Crystal	Symmetry	System	Method	Remark	Result	expt.
VCu₂	P6/mmm	(10-10) face, 17.9 Å film	r2SCAN+rVV10	doubtful: it includes the strain energy of another functional's geometry	surface energy per unit area 2.87 J/m2	-
Ru3CuAl2	P-3m1	(10-10) surface, 3.6 Å film	HSE12s	-	calculated band gap 0.00 eV	-
In8N3As5	I-4m2	neutral N vacancy (site 1 of 2), 32-atom cell, from the pure elements	r2SCAN-L	doubtful: it includes the strain energy of another functional's geometry	E_f 0.49 eV	-
MgPtIn	I4mm	-	HSE06	-	calculated band gap 0.00 eV	-
zinc-blende HgSe	F-43m	Zr substituting for Hg, 1 in 16	SCAN+rVV10	doubtful: it includes the strain energy of another functional's geometry	substitution energy -1.56 eV	-
MnGe₄Se₅	I4	(100) face, 8.7 Å film	optPBE-vdW	-	max. atomic spin moment m_s 4.189 μ_B	-
Ta2Co3Sn	P63/mmc	-	PBEsol	-	average DOS within approximately ±0.4 eV of the Fermi level 1.203 states/eV per atom; polycrystalline shear modulus in the Voigt-Reuss-Hill approximation 86.89 GPa; Young's modulus E in the Hill approximation 231.9 GPa; second-order elastic constant C11 363.3 GPa; second-order elastic constant C12 151.7 GPa; second-order elastic constant C13 169.2 GPa	-
U₂Fe₂Sn	P4/mbm	-	PBEsol	-	length of lattice vector a 7.173 Å; c-axis lattice parameter 3.315 Å; D_calc 13.76 g/cm^3; mean distance to the closest neighbouring atom 2.657 Å; smallest interatomic separation 2.623 Å	a = 7.296 Å (X-ray diffraction)